Calculated properties

monoclinic Zr$_{2}$TiN$_{2}$ (C2/m), (010) surface plane, 6.9 Å slab by HSE → WF 3.34 eV
MgY3N (R-3c), (10-10) surface, 7.9 Å film by r²SCAN → calculated E$_{gap}$ 0.00 eV
cubic K2MnH6 (No. 225) by GGA-PBEsol → CBM effective mass 2.77 mₑ
tetragonal Ba$_{2}$ZnIn$_{3}$Ga$_{4}$ (P-4m2), neutral gallium vacancy (site 3 of 3), 30 atoms/cell by HSE → DOS within ~0.4 eV of E$_{F}$ 0.309 states/eV per atom
orthorhombic TaRuB (Pmma), niobium replacing tantalum (11-fold site), 1-in-12 replacement by GGA-PBEsol (remark: doubtful: the cells may differ in a second way, such as a distortion that only some of them made, so their differences needn't come from the stated change) → DOS within ~0.4 eV of E$_{F}$ 0.491 states/eV per atom
trigonal K$_{2}$AgVCl$_{6}$ (P-3m1), neutral potassium vacancy, 30 atoms/cell by r²SCAN → mean outward relaxation of the nearest neighbours around the defect 0.085 angstrom, largest displacement of a host atom 0.132 angstrom
anti-K2NiF4-type K$_{4}$OBr$_{2}$ by HSE → calculated widest band gap in the vicinity of the Fermi level 2.191 eV, calculated energy gap between occupied and unoccupied states 2.191 eV
tetragonal La$_{2}$AgCu$_{3}$As$_{4}$ (P-4m2), neutral arsenic vacancy (site 3 of 3), 30-atom supercell, elemental reference states by r²SCAN+D3(BJ)-ATM (remark: doubtful: it includes the strain energy of another functional's geometry) → formation energy E$_{f}$ 2.53 eV
kesterite copper zinc germanium sulfide, arsenic replacing germanium, 1-in-4 replacement by HSE (remark: doubtful: it includes the strain energy of another functional's geometry) → ΔE$_{sub}$ 2.07 eV
rhombohedral AuInSn$_{2}$ (R3m), (11-20) surface plane, 6.5 Å slab by LDA → calculated E$_{gap}$ 0.00 eV
tetragonal Pt$_{5}$Cu (P4/mmm), (110) surface plane, 5.8 Å slab by HSE → WF 5.54 eV
orthorhombic InGa$_{3}$As$_{2}$Sb$_{2}$ (Cmm2), neutral indium on the gallium site (site 2 of 2), 32-atom supercell, elemental reference states by MACE-MPA-0 (machine-learned potential) → formation energy E$_{f}$ 0.16 eV
hexagonal Y$_{2}$RuFe$_{3}$ (P6$_{3}$/mmc), (10-10) surface plane, 4.4 Å slab by HSE → WF 2.70 eV
Sc4Zn (I4/mmm), (101) surface, 9.6 Å film by HSE → calculated E$_{gap}$ 0.00 eV
CaSnN2 (R-3m, rhombohedral), Li_i⁰ center, 28-atom cell by HSE → calculated widest band gap in the vicinity of the Fermi level 2.680 eV, calculated energy gap between occupied and unoccupied states 0.000 eV [observed: undoped CaSnN2 (R-3m): band gap 2.3 eV (UV-vis diffuse reflectance)]
rhombohedral PbZrO$_{3}$ (lead zirconate) (R-3c) by r²SCAN → strong optical absorption onset E$_{onset}$ at 10 μm⁻¹ 3.629 eV, power reflection coefficient at 589 nm 19.24 %, index of refraction n for 589 nm light 2.563, extinction coefficient k at 589 nm 0.000, index of refraction n for 193 nm light 2.466, extinction coefficient k at 193 nm 1.808 [observed: PbZrO3 (Pbam): refractive index 2.16 (at 589 nm, least principal value)]
MgAl$_{2}$Se$_{4}$, indium replacing aluminum in a sheet, 1-in-8 replacement by GGA-PBEsol → conduction band minimum below the vacuum level 3.90 eV
Au6Ag5Sn (C2/m) by vdW-DF-C09 → DOS within ~0.4 eV of E$_{F}$ 0.280 states/eV per atom
hexagonal Hf$_{3}$Zr$_{3}$In (P6$_{3}$/m), lead replacing indium, 1-in-4 replacement by rev-vdW-DF2 → DOS within ~0.4 eV of E$_{F}$ 1.046 states/eV per atom
monoclinic V$_{5}$S$_{8}$ (pentavanadium octasulfide) (C2/m), indium replacing vanadium (site 3 of 3), 1-in-10 replacement by GGA-PBEsol → spin polarization near the Fermi level 21.80 %, net magnetic moment of the simulation cell (spin only) 2.305 μ_B, maximum local spin moment 1.229 μ_B
monoclinic In$_{5}$Al$_{3}$P$_{3}$As$_{5}$ (Pm), neutral arsenic on the phosphorus site (next to 4 In), 32-atom supercell, elemental reference states by PET-OMat-S (machine-learned potential) → formation energy E$_{f}$ 0.12 eV
AgHg2InTe4 (I-42m), Al substituting for Hg, 1 in 8 by HSE → calculated widest band gap in the vicinity of the Fermi level 0.511 eV, calculated energy gap between occupied and unoccupied states 0.000 eV
tetragonal Mn$_{4}$Co$_{3}$Ni (P4/mmm), (110) surface plane, 8.0 Å slab by r²SCAN → WF 4.32 eV
monoclinic Sc$_{4}$BBrCl$_{4}$ (C2/m), (010) surface plane, 7.1 Å slab by vdW-DF3-opt2 → WF 3.17 eV
In3As2Sb (Cmc21), (110) surface, 4.3 Å film by GGA-PBEsol → conduction band minimum below the vacuum level 3.53 eV
Zr3Ga5 (Cmcm), Al substituting for Ga (site 1 of 3), 1 in 20 by HSE → DOS within ~0.4 eV of E$_{F}$ 0.296 states/eV per atom
Hf2V3Rh (R-3m), neutral Rh-on-Hf antisite, 24-atom cell by r²SCAN → mean outward relaxation of the nearest neighbours around the defect -0.021 angstrom, largest displacement of a host atom 0.092 angstrom
Pb6S5Te (P-3m1), neutral Pb vacancy (site 2 of 3), 36-atom cell by HSE (remark: doubtful: a hybrid seldom loses a moment, so this one has probably kept a false state from its start) → calculated widest band gap in the vicinity of the Fermi level 1.096 eV, net magnetic moment of the simulation cell (spin only) 0.000 μ_B, maximum local spin moment 0.000 μ_B
cubic ZrNbMn$_{2}$ (Fm-3m), (110) surface plane, 8.7 Å slab by MS-PBEl → WF 3.84 eV
hexagonal Cs$_{4}$RbKAs$_{2}$ (P-6m2) by GGA-PBEsol → unit cell dimension a 5.966 angstrom, c-axis lattice parameter 11.28 angstrom, density 3.848 g/cm3, average nearest-neighbor distance 3.601 angstrom, average bond length from K to its 3 closest atoms 3.445 angstrom
hexagonal LiNbO$_{2}$ (lithium niobite) (P6$_{3}$/mmc), calcium replacing lithium, 1-in-8 replacement by GGA-PBEsol → ΔE$_{sub}$ 1.42 eV
trigonal Zn$_{2}$Al$_{3}$ (P-3m1), (0001) surface plane, 11.5 Å slab by rMS-RPBEl → WF 3.80 eV